With DD-RSH-CAM, we obtain for the point defect Zn_Sn in cubic SnO2 [Pa-3] (1 in every 16 substituted) (remark: doubtful: the run may have ended in a false, metastable or unconverged electronic or spin state) a calculated largest gap near EF of 1.594 eV, a calculated energy gap between occupied and unoccupied states of 0.000 eV and a largest local spin magnetic moment μ_spin of 0.331 Bohr magnetons. Experimentally, undoped SnO2 (P42/mnm) has a band gap of 3.6 eV (300 K, optical).
Calculations on the (11-20) CsCrSe2 surface [R-3m] (5.8 Å thick film) with DFT (PBEsol) (remark: doubtful) yield a surface energy γ of 0.39 J/m2.
Calculations on the (110) TaNb2Al surface [P4/mmm] (9.5 Å thick film) with DFT (r2SCAN) yield a calculated energy band gap of 0.00 eV.
Calculations on B substituting for C in Hf2ZrC2 [R-3m] (1 in 14) with r2SCAN-L yield an electronic density of states near the Fermi level (within about 0.4 eV) of 0.493 states/eV per atom.